{"formula": "Cu2ZnGeSe4", "sg": "Pmn21", "case": "+1.6% biaxial strain in the (100) plane", "xc": "r2SCAN", "remark": "doubtful: the gap is so narrow that the bands may be crossed or inverted", "calculated minimum direct band gap [eV]": 0.121, "experiment": "unstrained Cu2ZnGeSe4 (I-4): band gap 1.38 eV (powder, diffuse reflectance)"}
{"formula": "SnTe", "sg": "P63/mmc", "case": "on the lattice of PbTe", "xc": "r2SCAN", "C33 [GPa]": 64.84, "C44 [GPa]": 28.31, "ν_VRH": 0.239, "polycrystalline longitudinal sound velocity [km/s]": 3.134, "polycrystalline shear wave velocity [km/s]": 1.835, "Debye temperature derived from elastic moduli [K]": 184.5, "experiment": "unstrained SnTe (Fm-3m): Poisson's ratio 0.267 (isotropic average of measured elastic constants), longitudinal speed of sound 3.23 km/s (298 K), transverse speed of sound 1838 m/s, or 1.838 km/s, Debye temperature 130 K (calorimetric, thermodynamic Debye temperature)"}
{"formula": "Pb3 S1 Se1 Sn1 Te2", "sg": "Cm", "xc": "WC", "calculated bandgap [eV]": 0.58}
{"formula": "C4 Ge1 Sn1", "sg": "Cm", "xc": "RPA@r2SCAN", "formation energy from the elements [eV/atom]": 0.82}
{"formula": "Ge7 S2 Se1 Te4", "sg": "R3m", "case": "under biaxial strain of +1.6% in the (0001) plane", "xc": "PBEsol", "cell volume per atom [Å^3/atom]": 23.9}
{"formula": "AgAuCl4 (silver tetrachloroaurate)", "sg": "C2/m", "xc": "PET-MAD-S 1.6+D3(BJ) (machine-learned potential)", "cell volume per atom [Å^3/atom]": 25.5, "experiment": "AgAuCl4 (C2/c): volume 24.88 Å³/atom (diffraction)"}
{"formula": "Cu7 Ni5", "sg": "P3m1", "case": "under biaxial strain of -2.4% in the (0001) plane", "xc": "PBEsol", "D(E) averaged from about 0.4 eV below to about 0.4 eV above E_F [states/eV per atom]": 0.914, "spin polarization P close to the Fermi level [%]": -30.42, "maximum local spin moment [Bohr magnetons]": 0.418, "energy difference ΔE with respect to the unstrained lattice [meV atom⁻¹]": 17.32, "mean in-plane stress (negative in compression) [GPa]": -10.88}
{"formula": "H1 I1 O1 Sr1", "sg": "P63mc", "xc": "r2SCAN+D3(BJ)", "calculated bandgap [eV]": 4.10}